magnesium cadmium oxide (Mg₃CdO₄) [C2/m] was studied in GGA-PBEsol, where its atomic volume equals 10.3 Å³/atom. Within r²SCAN, Mg₂SeTe [P4/mmm] is found to have an atomic volume of 23.5 Å³/atom. Within LAK, KNaPbHgCl₆ [R3] is found to have an atomic volume of 29.2 Å³/atom. Within r²SCAN, MnGa2O4 [I-4] is found to have an atomic volume of 13.5 Å³/atom. barium iron oxide (Ba₂FeO₃) [Immm] was studied in CHGNet 0.3.0 (machine-learned potential), where its atomic volume equals 18.4 Å³/atom. rhombohedral tungsten disulfide was studied in LDA, where its atomic volume equals 16.9 Å³/atom. In the lab, it shows a volume of 17.74 Å³/atom (diffraction). Within GGA-PBEsol, Ti₄Co₃Cu intermetallic [Pmmm] is found to have an atomic volume of 13.0 Å³/atom. Hg₂Zn₂SeTe₃ [P4̄m2] was studied in BEEF-vdW, where its atomic volume equals 32.4 Å³/atom. ZrZn₅ intermetallic [Cmmm] was studied in HSE06, where its atomic volume equals 16.2 Å³/atom. Within SCAN+rVV10, zirconium ditelluride [R3̄m] (under an applied pressure of 3 GPa) is found to have an atomic volume of 29.2 Å³/atom. ε-indium monoselenide [P6̄m2] (uniaxially strained by +1% along [112̄0]) was studied in r2SCAN+D3(BJ), where its atomic volume equals 29.7 Å³/atom. Within GGA-PBEsol, sodium copper fluoride (NaCuF₆) [R3̄m] (under an applied pressure of 1.5 GPa) is found to have an atomic volume of 11.5 Å³/atom.